## Cd1 Mg1 S7 Zn5 (R3m)
HSE06 results
mass per unit volume: 3.872 g/cm^3
mean NN distance: 2.371 Å
unit cell dimension a: 3.898 Å
c: 67.29 Å
average of the 4 shortest interatomic distances from the S site: 2.394 Å

## CaSiTeO6 (P-6c2)
HSE06+BSE results
lowest direct exciton binding energy: 1.200 eV
E_opt (first bright exciton): 4.745 eV
refractive index n at 589 nm with electron-hole interaction: 1.890

## Mo5Cu (P4/mmm)
r²SCAN+SOC results
volume: 15 Å³ per atom

## Cl6 Mo1 Na1 (R-3)
PBEsol results
lowest zone-centre optic mode frequency (negative when imaginary): 59.83 cm^-1

## Au1 Bi3 Ca6 Cu2 (Immm)
r²SCAN results
volume: 27 Å³ per atom

## HfZr2BC (C2/c)
PET-OMAD-S (machine-learned potential) results
B0: 127 GPa

## CoRh3Se8 (R-3m)
PBEsol+DMFT results
max. long-lived d moment (PM state): 0.113 μB
maximum equal-time d-shell moment: 1.334 μB
quasiparticle mass renormalization: 1.089

## Ag2ZnSiTe4 (I-4)
r²SCAN results
mass per unit volume: 5.693 g/cm^3
mean NN distance: 2.617 Å
unit cell dimension a: 6.334 Å
c: 11.92 Å
average of the 4 shortest interatomic distances from the Si site: 2.541 Å

## ordered PbSe0.5Te0.5 (P4/nmm), under biaxial strain of +2.4% in the (001) plane
PBEsol results
computed smallest valence-to-conduction band gap at the same k-point: 0.413 eV
measured: unstrained PbSe0.5Te0.5 (alloy, Fm-3m): band gap = 0.3 eV (300 K, optical gap)

## As2 O8 Pt1 Sr1 (C2/m)
PBEsol results
lowest zone-centre optic mode frequency (negative when imaginary): 18.37 cm^-1
mean clamped-ion dielectric constant: 4.168
directionally averaged long-wavelength refractive index: 2.042

## 2H-SnS2, [1-100], [0001] shear strain component = +0.75%
rev-vdW-DF2 results
remark: without LO-TO splitting
highest Γ-point phonon frequency: 328 cm^-1
measured: unstrained SnS2 (P-3m1): highest zone-centre phonon = 339 cm⁻¹ (single crystal, room-temperature far-infrared reflectivity)

## Br1 Cl5 Cs2 Pb1 (I4mm)
r²SCAN results
remark: doubtful
directionally averaged hole effective mass (harmonic mean): 1.471 m_0

## rock-salt BP
HSE06 results
remark: doubtful: it includes the strain energy of another functional's geometry
heat of formation: 0.8 eV per atom
measured: BP (phase not stated): formation enthalpy = -27.6 kcal/mol, or -0.598 eV/atom (298 K, crystalline, fluorine bomb calorimetry)

## Sb1 Ta1 Ti1 (P4/nmm)
HSE12s results
volume: 19 Å³ per atom

## Te3 Ti1 (P21/m), at 8 GPa
r²SCAN+D3(BJ) results
lowest zone-centre optic mode frequency (negative when imaginary): 47.53 cm^-1

## Ga4NAs3 (Pmm2)
r²SCAN+SOC results
volume: 19 Å³ per atom

## As2 Hg1 K2 Na2 (R-3m)
r²SCAN results
directionally averaged hole effective mass (harmonic mean): 1.167 m_0

## Al1 B4 N5 (I-4m2), uniaxially strained by -1% along [110]
GW (G₀W₀@r²SCAN) results
computed smallest valence-to-conduction band gap at the same k-point: 5.356 eV

## AuAl (Pnma)
HISS results
remark: doubtful: it relaxed to a cell whose proportions differ from the given one's by over 8%
computed energy band gap: 0.0 eV
measured: AuAl (phase not stated): band gap = 0 eV (metallic, no gap)

## Ca1 Cd1 K2 Sb2 (P-4m2), under uniaxial strain of +2.4% in the [100] direction, other dimensions fixed
AM05 results
strain energy: 2.561 meV per atom
axial stress under uniaxial loading (tensile positive): 1.027 GPa

## C6 Pb1 Si5 (P-4m2)
r²SCAN+D3(BJ) results
computed smallest valence-to-conduction band gap at the same k-point: 1.201 eV

## Ba1 O6 Pb1 S1 (P312)
HSE06 results
mass per unit volume: 6.017 g/cm^3
mean NN distance: 1.842 Å
unit cell dimension a: 5.184 Å
c: 5.603 Å
average of the 6 shortest interatomic distances from the Ba site: 2.685 Å

## ordered Cs2S0.5Te0.5 (R-3m)
PET-OMat-S (machine-learned potential) results
heat of formation: -1.0 eV per atom

## B1 In1 Ti3 (Pm-3m)
optPBE-vdW results
density of states N(E) averaged over approximately EF ± 0.2 eV: 0.753 states/eV per atom
Hill-averaged shear modulus GH: 88.95 GPa
Hill Young's modulus EH: 215.0 GPa
C11: 280.1 GPa
C12: 44.27 GPa
C44: 73.57 GPa

## Co1 La2 Ni1 Rh2 (C2/m)
HSE12s results
remark: doubtful: it relaxed to a cell whose proportions differ from the given one's by over 8%
volume: 18 Å³ per atom

## Co3 Fe2 Ni1 (P4mm)
BLYP results
density of states N(E) averaged over approximately EF ± 0.2 eV: 1.002 states/eV per atom
spin polarization near EF: -61.03 %
largest local magnetic moment (spin contribution): 2.458 μB

## Ag1 Ca1 Pd1 Y1 (F-43m)
HSE06 results
B0: 61 GPa

## Zn2SnSiN4 (I-4), +1% biaxial strain in the (001) plane
DD-RSH-CAM results
computed energy band gap: 3.2 eV

## Hg5 Mg1 Se4 Te2 (P3m1), under biaxial strain of +1% in the (0001) plane
PET-MAD-S 1.6 (machine-learned potential) results
volume: 32 Å³ per atom

## As8 Ge4 Mg1 Zn3 (P1)
r²SCAN+rVV10 results
conduction-band effective mass: 0.06 m_0

## Ga2 Hf2 Mo1 V1 (P-4m2)
WC results
density of states N(E) averaged over approximately EF ± 0.4 eV: 0.661 states/eV per atom

## P1 Zn2 (Fm-3m)
HSE06 results
lowest zone-centre optic mode frequency (negative when imaginary): 111.2 cm^-1